Calculated properties

Experiment gives unstrained AgInO2 (3-layer polytype, R-3m) a smallest direct gap of 3.0 eV (powder, diffuse reflectance). delafossite AgInO2 (shear strain of +3.38% between the [1-100] and [11-20] directions) was studied in HSE12s, where its computed minimum direct energy gap equals 2.782 eV.